Simulation summary

TASK predicts that monoclinic ordered HfS<sub>1.5</sub>Se<sub>0.5</sub> (Pm) has a computed energy band gap of 1.71 eV.

SCAN0 gives monoclinic Al1 Sc1 Te3 (P2<sub>1</sub>/m) a computed minimum vertical band gap of 2.563 eV.

DFT-r2SCAN predicts that monoclinic Ir1 Sn1 Te4 (C2/m) (+1.5% uniaxial strain along [001]) has a V/N of 28.7 Å³/atom.

MACE-MPA-0 (machine-learned potential) predicts that Pd2Si (P4/nmm) has a lowest ω<sub>opt</sub>(Γ) (< 0 if imaginary) of 58.57 cm^-1.

r²SCAN+D3(BJ)-ATM gives tetragonal La1 Na1 O1 Te1 (P4/nmm) an E<sub>form</sub> of -2.42 eV/atom.

BLYP gives tetragonal ordered Hf<sub>0.5</sub>Zr<sub>0.5</sub>VGe (I4mm) (remark: doubtful: it includes the strain energy of another functional's geometry) an E<sub>form</sub> of -0.49 eV/atom.

DFT-PBEsol predicts that Ca2MgTeO6 (C2/m) (remark: without LO-TO splitting) has a maximum zone-center phonon frequency (no LO-TO splitting) of 744 cm^-1.

HSE06+BSE predicts that tetragonal ordered YOBr<sub>0.5</sub>I<sub>0.5</sub> (P4mm) (+4.5% shear strain between [110] and [001]) has a n at 589 nm including e–h interaction of 2.278.

r²SCAN+rVV10 gives cubic Zn<sub>2</sub>TiO<sub>4</sub> (zinc orthotitanate) (Fd-3m) a V/N of 10.6 Å³/atom. In experiments on Zn2TiO4 (P4322), the volume is 10.81 Å³/atom (diffraction).

DFT-r2SCAN gives triclinic Cu2 S1 Se3 Si1 Sr1 (P1) a V/N of 22.7 Å³/atom.

DFT-HSE06 gives tetragonal Pd1 Ru1 Si2 Zr1 (I-4m2) a near-Fermi-level density of states (DOS, window half-width ≈ 0.2 eV) of 0.324 states/eV per atom.

DFT-PBEsol gives rhombohedral ordered In<sub>0.75</sub>Al<sub>0.25</sub>P<sub>0.25</sub>Sb<sub>0.75</sub> (R3m) (on the lattice of Ga3AlPSb3) (remark: without LO-TO splitting) a maximum zone-center phonon frequency (no LO-TO splitting) of 472 cm^-1.

DFT-r2SCAN predicts that orthorhombic ordered Ba<sub>0.5</sub>Sr<sub>0.5</sub>Ir<sub>2</sub>Ge<sub>2</sub> (Cmmm) (on the lattice of SrCaIr4Ge4) has a lowest ω<sub>opt</sub>(Γ) (< 0 if imaginary) of 90.20 cm^-1.

DFT-HSE06 predicts that rhombohedral Au1 Ba2 Cu1 (R3m) has an E<sub>form</sub> of -0.39 eV/atom.

DFT (LDA) gives In2Ga2P3As (Cmm2) an E<sub>form</sub> of -0.27 eV/atom.

TASK gives monoclinic Al1 As1 P1 Tl1 (Cc) a computed energy band gap of 1.45 eV.